Hf3Ti3CN2 [P31m]
functional: DFT-PBEsol
lowest optical phonon at the zone centre (negative if imaginary): 110.0 cm⁻¹

InGa6N4As3 [R3m], -1% biaxial strain in the (0001) plane
functional: MACE-MPA-0 (machine-learned potential)
volume: 16.8 Å³/atom

Hf₄RuRh [P4/mmm]
functional: PET-OMat-S (machine-learned potential)
volume: 18.7 Å³/atom

Na₂TlCl₅ [I4mm]
functional: DFT (LDA)
lowest optical phonon at the zone centre (negative if imaginary): -53.16 cm⁻¹

Ba₂CdS₃ [Pnma]
functional: DFT-PBEsol
formation energy: -1.68 eV/atom

wurtzite ZnSe [P6₃mc]
functional: optB88-vdW
volume: 23.5 Å³/atom
lab value: volume = 22.39 Å³/atom (diffraction)

Pb2FeTaO6 [P4/mmm]
functional: hybrid DFT (HSE06)
remark: not the ground state
largest spin moment on one atom: 4.257 μB
lab value: Pb2FeTaO6 (alloy, R3m): ordered moment = 3.08 μB (for Fe, 10 K, neutron powder diffraction)

CoNi₂ [C2/m], -3% uniaxial strain along [010]
functional: DFT (r2SCAN)
net magnetic moment: 1.06 μB/atom

CS₂ [Pnma]
functional: r²SCAN+D3(BJ)
hole mass (harmonic mean over directions): 1.583 m_e

MoPt3Co2 [P-6m2]
functional: AM05
density of states within about 0.2 eV of the Fermi level: 1.079 states/eV per atom
spin polarisation near the Fermi level: -31.83 %
largest spin moment on one atom: 1.995 μB

TaCo4Cu [F-43m], +1.5% biaxial strain in the (001) plane
functional: DFT-PBEsol
density of states within about 0.2 eV of the Fermi level: 1.357 states/eV per atom
spin polarisation near the Fermi level: -53.99 %
largest spin moment on one atom: 0.769 μB
magnetocrystalline anisotropy (positive for an easy axis): 0.039 meV/atom
magnetocrystalline anisotropy per volume (positive for an easy axis): 0.537 MJ/m³
orbital moment of the most magnetic element: 0.061 μB

SnPt₂S₃Se₃ [P3m1]
functional: rVV10
volume: 21.9 Å³/atom